Calculated properties

Compound  Symmetry  Case  Functional  Remark  Theoretical smallest direct gap [eV]  observed
monoclinic gallium oxide (100)  -  slab thickness = 12.1 Å  PBE0@PBE  -  4.436  bulk Ga2O3 (β, C2/m): smallest direct gap = 4.9 eV (ARPES)
SiTe2 (silicon ditelluride)  #122  (110)-oriented surface, slab thickness = 6.7 Å  PBE  -  1.070  -
ordered SrClBr0.5I0.5 (11-20)  #160  slab thickness = 4.8 Å  PBE  -  4.093  -
AsGa6P2Sb3 (10-10)  #157  slab thickness = 18.7 Å  PBE  -  0.212  -
NaLiGa2Te4  I-4  (100) surface, 6.8 Å film  HSE06@PBE  -  2.073  -
rock-salt tin telluride  -  -  SCAN  doubtful: the gap is so narrow that the bands may be crossed or inverted  0.025  band gap = 0.3 eV (NaCl type)
ordered In0.5Al0.5P (11-20)  #156  slab thickness = 6.0 Å  HSE06  -  2.137  In0.5Al0.5P (alloy, F-43m): smallest direct gap = 2.61 eV (film, 6e+17 carriers per cm³, p-type cladding layer in laser structure, photoreflectance)
InSe  R3m  -  rev-vdW-DF2  -  0.227  smallest direct gap = 1.35 eV (rhombohedral)
N2ScY (110)  #123  slab thickness = 7.0 Å  r2SCAN  -  0.496  -
ordered InSe0.5S0.5  #8  freestanding sheet, 1 monolayer  PBE+D3(BJ)  -  1.822  -
Ga3NAs2  Imm2  (100) surface, 3.8 Å film  LDA  -  2.129  -
CaO (calcium oxide)  -  (001)-oriented surface, slab thickness = 19.4 Å  PBEsol+D3(BJ)  -  3.065  bulk CaO (NaCl type, Fm-3m): smallest direct gap = 6.88 eV (single crystal, 2 K, direct gap at X point)
AlNbO4 (aluminum niobate)  #60  (010)-oriented surface, slab thickness = 11.3 Å  PBE  -  2.787  -
rock-salt thallium iodide (110)  -  slab thickness = 15.1 Å  PBE0@PBE  -  3.795  bulk TlI (Cmcm): band gap = 2.79 eV
BN (boron nitride)  #187  freestanding sheet, thickness of 4 layers  HSE06@PBE  -  5.841  BN (hexagonal (h-BN), P63/mmc): smallest direct gap = 6.45 eV (film, doped, 300 K, photocurrent excitation spectroscopy)
La2O6ScY (010)  #8  slab thickness = 7.5 Å  HSE06  -  4.070  -
Al2NP  #156  -  HSE06  -  0.240  -
ordered W0.25Mo0.75S2  #8  freestanding sheet, 1 monolayer  HSE06  -  2.402  -
ordered In0.25Ga0.75As0.75Sb0.25 (010)  #8  slab thickness = 8.3 Å  WC  -  1.060  -
zinc-blende boron phosphide (110)  -  slab thickness = 16.0 Å  PBEsol  -  1.393  BP (F-43m): smallest direct gap = 4.25 eV (film, photo- and electroreflectance)
H6Na2Pt  #225  -  HSE06@PBE  -  5.342  -
quartz-type germanium dioxide (0001)  -  slab thickness = 7.6 Å  PBEsol  -  2.730  bulk GeO2 (hexagonal, quartz type, P3121): band gap = 6.6 eV
GeSbScTe4  #160  -  LDA  -  0.317  -
AsCd  #61  -  HSE06@PBE  -  0.859  -
ordered W0.5Mo0.5S2  #51  freestanding sheet, thickness of 3 layers  HSE06  -  2.138  bulk W0.5Mo0.5S2 (alloy, P63/mmc): smallest direct gap = 1.86 eV (300 K, A exciton transition energy, exciton binding not added)
HfTiCo2Sb2  R3m  (11-20) surface, 4.2 Å film  HSE06  doubtful: the step to a band edge, which was taken from another method's bands, may not hold here  0.840  -
ordered Cd0.75Zn0.25S0.25Se0.75 (010)  #8  slab thickness = 6.2 Å  PBEsol  -  1.891  -
ordered CdS0.5Te0.5 (11-20)  #160  slab thickness = 8.9 Å  PBE0@PBE  -  2.754  -
wurtzite ZnSe  P63mc  (10-10) surface, 6.9 Å film  HSE06@PBE  -  2.880  bulk ZnSe (wurtzite, P63mc): band gap = 2.8 eV (0 K, direct)
Cs2CuNbSe4  Fddd  -  HSE06  -  2.914  -
AsPbSbSi  #160  -  HSE06@PBE  -  1.383  -
α-MoO3  Pnma  -  PBE+D2  -  2.639  MoO3 (orthorhombic alpha-MoO3, Pnma): smallest direct gap = 3.2 eV (nanostructure, diffuse reflectance spectroscopy)